Q: What does HSE give for LiNbO3-type ZnSnO₃?
A: The p-type Fermi surface complexity factor calculated with the HSE06 hybrid functional is 3.5, the valence-band DOS effective mass md* from HSE06 is 7.97 m_0, the minimum effective mass of holes over all directions at the HSE06 level is 2.89 m_0, the largest eigenvalue of the HSE06 hole effective mass tensor is 5.56 m_0, the smallest HSE06 direct gap between the top two valence bands near the band edge is 0.01 eV and the assured HSE06 complexity factor for holes is 3.5.

Q: What does r²SCAN give for double perovskite Ba₂MgUO₆?
A: The calculated Kane parameter Ep for the transition across the lowest direct bandgap is 0.00 eV.

Q: What does HSE give for cubic Na₃RhF₆ (Fm3̄m)?
A: The calculated Eg^dir is 4.64 eV.

Q: What does HSE give for rhombohedral CsCON (R3̄c)?
A: The calculated Eg^dir is 5.63 eV.

Q: What does r²SCAN give for alpha-Sr3(PO4)2 (R-3m)?
A: The optical permittivity ε_opt is 2.98.

Q: What does linear response in PBEsol give for tetragonal NaTl₂Sn (I4/mmm)?
A: The electron-phonon coupling constant λ is 0.87.

Task: estimate the GGA-PBE result for orthorhombic Ba₂PdCd (Amm2).
Answer: density ρ 5.60 g/cc, ΔE vs. competing phases 22 meV atom⁻¹, cohesive energy 2.49 eV atom⁻¹ and total DOS at the Fermi energy 0.78 per eV per atom

Task: estimate the r²SCAN result for hexagonal W₂MoSe₆ (P6̄2m).
Answer: density ρ 7.20 g/cc, ΔE vs. competing phases 10 meV atom⁻¹ and cohesive energy 4.73 eV atom⁻¹

Q: What does r²SCAN give for Li2BiSe2Br (R3m)?
A: The net magnetic moment μ is 0.00 μB per atom.

Q: What does r2SCAN+rVV10 give for CsSi4(SeH)3Se7 (P1)?
A: The E_form is -0.49 eV atom⁻¹.

Task: estimate the r2SCAN+rVV10 result for tetragonal ZnAl₂Te₄ (I4̄).
Answer: density ρ 4.91 g/cc, ΔE vs. competing phases -24 meV atom⁻¹ and cohesive energy 3.29 eV atom⁻¹
When ZnAl2Te4 (I-4) is measured, the density is 4.95 g/cm³ (defect chalcopyrite, structure assignment uncertain).

Q: What does r²SCAN give for β-SiC?
A: The E_form is -0.30 eV atom⁻¹.
In the lab, SiC (F-43m) shows a formation enthalpy of -65.3 kJ/mol, or -0.338 eV/atom (cubic, beta, 298.15 K).

Task: estimate the r2SCAN+rVV10 result for hexagonal MgAl₂S₄ (P6₃mc).
Answer: density ρ 2.39 g/cc, ΔE vs. competing phases 37 meV atom⁻¹ and cohesive energy 4.46 eV atom⁻¹

Task: estimate the r2SCAN+rVV10, from the optical spectrum result for hexagonal Os₂B₃ (P6₃/mmc).
Answer: ωp,intra 4.94 eV

Task: estimate the anisotropic Eliashberg theory in PBEsol result for BaCuAg (P-6m2).
Answer: Tc obtained by solving the anisotropic Eliashberg equations 0.0 K

Q: What does GGA-PBE give for rhombohedral NaSiP (R3m)?
A: The density ρ is 2.16 g/cc, the ΔE vs. competing phases is 92 meV atom⁻¹ and the cohesive energy is 3.31 eV atom⁻¹.

Task: estimate the r²SCAN result for Sr6Si2NH (P4/m).
Answer: mean atomic volume 27.2 Å^3/atom

Task: estimate the r²SCAN result for rhombohedral Ti₄RhC₃ (R3̄m).
Answer: density ρ 5.99 g/cc, ΔE vs. competing phases 34 meV atom⁻¹, cohesive energy 6.80 eV atom⁻¹ and total DOS at the Fermi energy 0.23 per eV per atom

Q: What does r2SCAN+rVV10 give for InI3 (R-3)?
A: The calculated bandgap energy is 1.95 eV.
As measured, it has a band gap of 2.01 eV (powder, diffuse reflectance).

Task: estimate the DD-r2SCANH with spin-orbit coupling result for NaBiO2 (C2/c).
Answer: calculated bandgap energy 2.56 eV

Task: estimate the r2SCAN, of the electrons alone, at long wavelengths result for Sb3S4Cl (P21/m).
Answer: birefringence 0.987 and refractive index n 3.073

Q: What does r²SCAN give for trigonal RuIr₃B (P3m1)?
A: The mean atomic volume is 12.6 Å^3/atom.

Task: estimate the r²SCAN result for Sr2(CO3)(SeO3) (P21/m).
Answer: E_form -2.24 eV atom⁻¹

Q: What does r2SCAN with independent particles and HSE06's gap, at 589 nm give for trigonal SrCa₂Mg₆N₆ (P3̄m1)?
A: The double refraction at 589 nm (if that is longer than the direct-gap wavelength) is 0.098 and the real part of the refractive index at 589 nm (provided the direct gap exceeds the photon energy) is 2.33.